- Ba4Co2Ti2O11 (I4/mmm): DFT-r2SCAN net magnetization 0.00 μB per atom
- tetragonal K4PbO4 (I-42m): DFT-r2SCAN net magnetization 0.00 μB per atom
- trigonal CrVAsO6 (P312): DFT-r2SCAN theoretical density 5.25 g/cc, cohesion energy 5.12 eV/atom
- tetragonal U3Fe2C5 (I4/mmm): DFT-r2SCAN calculated band gap 0.00 eV
- orthorhombic LaRh5Si3 (Cmcm): DFT-r2SCAN V/N 16.4 Å^3/atom
- hexagonal NaCuTe (P63/mmc): r2SCAN+rVV10 V/N 23.3 Å^3/atom [expt.: NaCuTe (P4/nmm): volume 22.73 Å³/atom (diffraction)]
- Ho2Ir7 (R-3m): DFT-PBE formation energy from the elements -0.49 eV/atom
- orthorhombic LiSrAs (Pnma): the RPA on two polymorphs (on PBEsol's orbitals) E_RPA − E_RPA(other polymorph) -2 meV/atom